DFT results

PBE+U run on Mn2Ag5O6 (P-31m) finished: ΔHf = -1.0 eV atom⁻¹
MACE-MPA-0 (machine-learned potential) run on KLaZr2O6 (Pmm2) finished: atomic volume = 15 Å³/atom
PBEsol run on YSc2In2N5 (R-3m), +0.5% biaxial strain in the (11-20) plane finished: c-axis length = 39.49 Å, mass density = 6.415 g/cm³, ⟨dNN⟩ = 2.298 Å, shortest N–neighbor distance in the first coordination shell = 2.257 Å, first-shell N bond distance (max.) = 2.353 Å, lattice strain perpendicular to the (11-20) planes = -0.294 %
rev-vdW-DF2 run on tantalum nitride (TaN) (P6_3/mmc) finished: DOS within ~0.2 eV of EF = 0.165 states/eV per atom
vdW-DF-cx run on ordered Cd0.75Zn0.25Te0.5Se0.5 (Amm2), [001] axis strained uniaxially by -3.6% finished: atomic volume = 29 Å³/atom
PBEsol run on CaZnO2 (R3m) finished: single-crystal elastic constant C13 = 70.20 GPa, single-crystal elastic constant C33 = 180.4 GPa, single-crystal elastic constant C44 = 6.24 GPa, isotropic Poisson ratio (VRH) = 0.421
r2SCAN run on Co2Ni2BiAs3 (Pmm2), pressure: 20 GPa finished: DOS within ~0.2 eV of EF = 0.522 states/eV per atom
PW91 run on CsBiO3 (Pm-3m) (remark: without LO-TO splitting) finished: ω_max(Γ) = 363 1/cm
PET-OMAD-S (machine-learned potential) run on GaSn2N (P6_3/mmc) finished: lowest ω_opt(Γ) (< 0 if imaginary) = 23.46 1/cm
MACE-MPA-0 (machine-learned potential) run on K2PbSnIBr5 (Pmmm) (remark: without LO-TO splitting) finished: ω_max(Γ) = 174 1/cm
rVV10 run on Sn4SiC3 (Pmm2) finished: unit-cell parameter a = 3.017 Å, cell parameter along the b axis = 3.569 Å, c-axis length = 14.50 Å, mass density = 5.731 g/cm³, ⟨dNN⟩ = 2.239 Å, shortest Sn–neighbor distance in the first coordination shell = 2.127 Å
PBEsol run on Sc2AsPO8 (I-4m2), -0.75% isotropic strain within the (001) plane (remark: doubtful) finished: electron effective mass = 0.90 m_e
PBE run on W6PtAl (Pm-3) finished: DOS within ~0.2 eV of EF = 0.372 states/eV per atom
PBE run on YAl3N4 (Pm-3m) finished: atomic volume = 11 Å³/atom
r²SCAN+rVV10 run on costibite cobalt antimony sulfide, pressure: 7.5 GPa finished: DOS within ~0.2 eV of EF = 0.084 states/eV per atom
PBE run on zinc-blende ZnTe, +1.2% isotropic strain within the (001) plane finished: mass density = 5.371 g/cm³, ⟨dNN⟩ = 2.686 Å, shortest Te–neighbor distance in the first coordination shell = 2.686 Å, first-shell Te bond distance (max.) = 2.686 Å, lattice strain perpendicular to the (001) planes = -1.290 % [experiment: unstrained ZnTe (cubic, F-43m): density = 5.636 g/cm³ (single crystal, 298 K)]
PBE run on IrCo2Al (P4/mmm) finished: DOS within ~0.2 eV of EF = 1.193 states/eV per atom, mean Fermi velocity ⟨vF⟩ = 2.588 10⁵ m/s, spin polarisation in the vicinity of the Fermi level = 4.95 %, largest local spin magnetic moment μ_spin = 0.262 Bohr magnetons
PET-MAD-S 1.6 (machine-learned potential) run on YPb3 (Pm-3m) finished: bulk modulus B0 = 52 GPa
PBE run on ordered Ga0.375Al0.625As (P3m1), -2.4% isotropic strain within the (11-20) plane finished: hole effective mass (harmonic mean over directions) = 0.211 m_e, elastic strain energy = 12.05 meV atom⁻¹, average in-plane normal stress (+ tensile, − compressive) = -3.392 GPa
PBE+SOC run on B2 MgAg (Pm-3m), [110] axis strained uniaxially by -1.5% finished: theoretical bandgap = 0.0 eV [experiment: unstrained MgAg (Pm-3m): band gap = 0 eV (metallic, no gap)]
AM05 run on AuGaSeTe (R3m), +0.5% biaxial strain in the (0001) plane finished: atomic volume = 28 Å³/atom
r2SCAN run on CaCuSnO4 (I4mm) (remark: doubtful) finished: DOS within ~0.2 eV of EF = 0.098 states/eV per atom
PBEsol run on ordered Hf0.75Zr0.25O2 (Pmm2), +1.5% isotropic strain within the (100) plane finished: first-shell Zr bond distance (max.) = 2.083 Å, lattice strain perpendicular to the (100) planes = -1.149 %
PBEsol run on delafossite CuRhO2 (R-3m) finished: hole effective mass (harmonic mean over directions) = 2.032 m_e
BLYP run on SnTiO4 (I4_1/amd) finished: theoretical min. direct gap = 1.986 eV
PBE run on hafnium carbide (HfC) (Fm-3m), lattice fixed to that of HfN finished: DOS within ~0.2 eV of EF = 0.139 states/eV per atom, isotropic shear modulus μ (Hill approximation) = 216.4 GPa, Hill-averaged Young's modulus = 529.0 GPa, single-crystal elastic constant C11 = 688.1 GPa, single-crystal elastic constant C12 = 132.2 GPa, single-crystal elastic constant C44 = 182.9 GPa [experiment: unstrained HfC (B1 NaCl, Fm-3m): C12 = 114 GPa (298 K), C44 = 180 GPa (298 K); unstrained HfC (Fm-3m): shear modulus = 193 GPa (polycrystal, 298 K, C/Hf 0.967, adjusted to zero porosity), Young's modulus = 400 GPa (293 K), C11 = 500 GPa]
r2SCAN run on CSi2 (P3m1) finished: DOS within ~0.4 eV of EF = 0.183 states/eV per atom
AM05 run on Fe4CoPt5 (P4/mmm) (remark: doubtful: it includes the strain energy of another functional's geometry) finished: ΔHf = -0.2 eV atom⁻¹
PET-MAD-S 1.6+D3(BJ) (machine-learned potential) run on ZrSnS4, 2D sheet, +3% in-plane uniaxial strain perpendicular to the shortest lattice vector, other dimensions fixed finished: lowest ω_opt(Γ) (< 0 if imaginary) = 55.32 1/cm
PET-MAD-S 1.6 (machine-learned potential) run on GaBPSb (P3m1) finished: single-crystal elastic constant C44 = 43.77 GPa, isotropic Poisson ratio (VRH) = 0.223, estimated Vickers hardness (empirical correlation) = 9.088 GPa, longitudinal wave speed cL in a polycrystal = 5.781 km/s, transverse sound velocity vt of the polycrystalline aggregate = 3.451 km/s, θD^el = 424.9 K
r2SCAN run on Al2SeS (P-6m2) finished: mean clamped-ion dielectric constant = 5.801, long-wavelength refractive index n∞ averaged over polarisation directions = 2.408, birefringence n∥ − n⊥ relative to the optic axis = -0.299
PBEsol run on ordered Ta0.25Nb0.75C (Pmm2), (100) in-plane biaxial strain of +3.6%, no out-of-plane cell relaxation finished: ⟨dNN⟩ = 2.254 Å, shortest Nb–neighbor distance in the first coordination shell = 2.221 Å, first-shell Nb bond distance (max.) = 2.412 Å